Hf3Zr4N7 [C2/m] was studied in r2SCAN meta-GGA, where its density of states within about 0.4 eV of the Fermi level equals 0.312 states/eV per atom.

Within DFT (PBE), CdZnSnO4 [Pmc21] is found to have a mean electron mass of 0.17 m_e.

Sr2ZrMnO6 [P4/mmm] was studied in DFT (PBEsol) (remark: not the ground state), where its net moment equals 0.31 μB/atom.

Within DFT (PBE), hcp Ru [P63/mmc] (at 7.5 GPa) is found to have a volume of 13.4 Å³/atom. When Ru (P63/mmc) at ambient pressure is measured, the volume is 13.57 Å³/atom (diffraction).

Mo3P [I-42m] (+1.6% uniaxial strain along [100]) was studied in MACE-MPA-0 (machine-learned potential), where its volume equals 14.3 Å³/atom. As measured, unstrained Mo3P (I-42m) has a volume of 14.46 Å³/atom (173 K, diffraction).

ZnSiN2 [P3m1] (+1% uniaxial strain along [0001]) was studied in WC, where its energy relative to the unstrained cell equals 1.065 meV/atom and its uniaxial stress, positive in tension equals 3.555 GPa.

NaGe3P3 [Pmc21] (biaxial ε_∥ = -1%, (001) plane) was studied in DFT (PBE) (remark: doubtful), where its hole mass (harmonic mean over directions) equals 0.834 m_e.

A 2D sheet of WSSe (strained +1.5% along both in-plane axes) was studied in DFT (PBE), where its energy relative to the unstrained cell equals 6.468 meV/atom and its mean in-plane stress, positive in tension equals 2.260 N/m.

MgScGaO4 [R3m] was studied in DFT (PBEsol), where its volume equals 11.2 Å³/atom.

Within DFT (PBE), WMoN2 [P-3m1] (-1% biaxial strain in the (0001) plane) is found to have a strain normal to the (0001) plane of 0.633 %.

anatase titanium dioxide [I41/amd] was studied in r2SCAN meta-GGA, where its calculated band gap equals 2.52 eV. As measured, it has a band gap of 3.3 eV (anatase, approximate value).

InGaAlAs3 [P3m1] was studied in DFT (PBEsol), where its elastic constant C44 equals 29.94 GPa, its Poisson's ratio (Hill average) equals 0.274, its Vickers hardness (empirical estimate) equals 5.177 GPa, its longitudinal speed of sound in a polycrystal equals 4.732 km/s, its transverse speed of sound in a polycrystal equals 2.640 km/s and its elastic Debye temperature equals 301.1 K.